According to DD-r²SCANH with spin-orbit coupling, monoclinic CaBiMgTaO6 (space group P21, monoclinic) has a DD-r²SCANH direct–fundamental gap difference Eg,dir − Eg of 0.04 eV.

According to r²SCAN+rVV10, orthorhombic W5Mo3TcSb (space group Cmcm, orthorhombic) has a magnetic moment per atom of 0.00 μB per atom.

According to r²SCAN+rVV10, hexagonal WTeSe (space group P-6m2, hexagonal) has a bulk modulus B of 46 GPa.

At the optB86b-vdW level, LaY2O3(OH)Se (space group R-3m) shows a magnetic moment per atom of 0.00 μB per atom.

At the r2SCAN meta-GGA level, C15 ZrCo2 (space group Fd-3m, cubic) shows a V/N of 14.0 Å^3/atom. When it is measured, the volume is 13.89 Å³/atom (diffraction).

At the r²SCAN+rVV10 level, triclinic PbTiI6 (space group P-1, triclinic) shows an E_f of -0.78 eV/atom.

At the HSE06 hybrid DFT level, orthorhombic SmI3 (space group Cmcm, orthorhombic) (remark: 4f levels left out) shows a calculated VBM–CBM gap of 2.53 eV.

According to r2SCAN meta-GGA, tetragonal CsLaTi2O6 (space group P4/mmm, tetragonal) has a bulk modulus B of 78 GPa.